Computed values

In the lab, unstrained Na2FeC5N6H4O3 (Pnnm) shows a volume of 13.42 Å³/atom (11 K, diffraction). DFT-PBEsol gives Na2FeC5N6H4O3 [#58] (-1% (001) biaxial strain) a volume of 13.4 Å³ per atom.